Computed values

Calculations on NaYF2I2 (R3m) with PBE+D3(BJ) yield a volume of 25.6 Å^3/atom.

As measured, unstrained BiSCl (Pnma) has a volume of 25.33 Å³/atom (diffraction). With PET-OMat-S+D3(BJ) (machine-learned potential), we obtain for demicheleite-(Cl) (bismuth sulfochloride) (+3% equibiaxial strain in (001)) a volume of 25.8 Å^3/atom.

With Stillinger-Weber (force field), we obtain for Hg3S2Se (P3m1) a volume of 26.1 Å^3/atom.

With PBE+D3(BJ), we obtain for NbWS$_3$Te (P3m1) (-0.8% equibiaxial strain in (0001)) a volume of 19.1 Å^3/atom.

With DFT (PBE), we obtain for KCuMoN$_2$ (P-4m2) (ε_[100] = -0.5%, uniaxial) a volume of 16.7 Å^3/atom.

Experimentally, unstrained CuGaS2 (I-42d) has a volume of 18.75 Å³/atom (diffraction). Calculations on chalcopyrite copper gallium sulfide (I-42d) (-1.2% equibiaxial strain in (100)) with CHGNet 0.3.0 (machine-learned potential) yield a volume of 19.0 Å^3/atom.

With DFT (PBE), we obtain for In$_4$AlGa$_3$N$_7$As (Pm) a volume of 14.9 Å^3/atom.

Calculations on Ba$_3$Au$_2$ (R-3) (+2% equibiaxial strain in (0001)) with DFT (PBEsol) yield a volume of 36.7 Å^3/atom.

As measured, CoFe (Pm-3m) at ambient pressure has a volume of 11.66 Å³/atom (diffraction). Calculations on CoFe (Cmmm) (under 4 GPa pressure) with EAM (force field) yield a volume of 11.1 Å^3/atom.

Calculations on Sr2PbNbO6 (Fm-3m) with DFT (PBEsol) yield a volume of 14.9 Å^3/atom.

Calculations on SnSi$_2$O$_6$ (C222) (+1.5% equibiaxial strain in (001)) with rigid-ion Morse (force field) yield a volume of 17.0 Å^3/atom.

As measured, unstrained GaN (P63mc) has a volume of 11.52 Å³/atom (diffraction). With GFN1-xTB (tight binding), we obtain for wurtzite GaN (P63mc) (-0.75% biaxial strain in the (0001) plane) a volume of 12.8 Å^3/atom.